Computed values

Crystal & Symmetry & System & Theory & Remark & Ionization energy [eV] & experiment \\
\hline
In3 S1 Se2 & - & nanosheet & PBE & doubtful & 5.99 & - \\
La1 Lu1 O3(1 0 0) & Pnma, No. 62 & 8.8 Å film & PBE & - & 5.11 & - \\
half-Heusler CePdBi(1 1 0) & - & 4.9 Å film & PBE & - & 3.19 & - \\
Ge1 N2 Zn1(11$\bar{2}$0) & R3m, No. 160 & 6.4 Å film & PBE & - & 5.60 & - \\
Ag1 F2 Li1(11$\bar{2}$0) & P6$_{3}$/mmc, No. 194 & 7.3 Å film & PBEsol & - & 6.17 & - \\
La1 O3 Y1(11$\bar{2}$0) & P3m1, No. 156 & 5.7 Å film & HSE06@PBE & - & 5.02 & - \\
Cd1 Hg1 Te2(11$\bar{2}$0) & R3m, No. 160 & 4.7 Å film & PBE & - & 5.24 & - \\
4H-Ge(0001) & - & 6.7 Å film, hydrogen-capped & RPBE & - & 4.52 & - \\
BaAgBi & P63/mmc & (11-20) surface, 4.9 Å film & r2SCAN & - & 3.74 & - \\
Ca1 Ga1 Ge1 H1(11$\bar{2}$0) & P3m1, No. 156 & 4.2 Å film & r2SCAN & - & 4.14 & - \\
Sc2Se3 & Pnma & (010) surface, 5.7 Å film & PW91 & - & 5.79 & - \\
O6 Pb2 Sn3 Sr1 & - & nanosheet & PBE0@PBE & doubtful & 4.22 & - \\
2H-AlP(10$\bar{1}$0) & - & 13.5 Å film & AM05 & - & 5.60 & - \\
Mg5 Se2 Te3(1 0 0) & C2/m, No. 12 & 4.6 Å film & PBE & - & 5.33 & - \\
low cristobalite (SiO$_{2}$) & - & (0 0 1)-oriented surface, 5.3 Å film & PBE+D3(BJ) & - & 7.90 & SiO2 (amorphous): ionisation energy 9.4 eV \\
Bi2 Li9 Sb1(0 0 1) & Immm, No. 71 & 14.0 Å film & r²SCAN+D3(BJ) & - & 3.99 & - \\
PbIBr & - & sheet & PBEsol & - & 6.34 & - \\
Hf1 O4 Zr1(0 1 0) & Cmmm, No. 65 & 6.9 Å film & PBEsol & - & 7.33 & - \\
zinc blende ZnS(1 1 0) & - & 9.5 Å film & r2SCAN & - & 6.28 & ionisation energy 7.5 eV ((110) face, photoemission) \\
InGaAs2 & C2 & (100) surface, 8.4 Å film & PBEsol & - & 4.96 & - \\
Cs2 O1(11$\bar{2}$0) & R$\bar{3}$m, No. 166 & 4.3 Å film & LDA & - & 2.39 & - \\
ZnAs & Pbca & (001) surface, 11.5 Å film & PBE & - & 4.66 & - \\
Cd2SeTe & P3m1 & (11-20) surface, 6.8 Å film & PBE & - & 5.61 & - \\
Ge1 Se4 Sn1 & - & nanosheet & PBE & - & 5.71 & - \\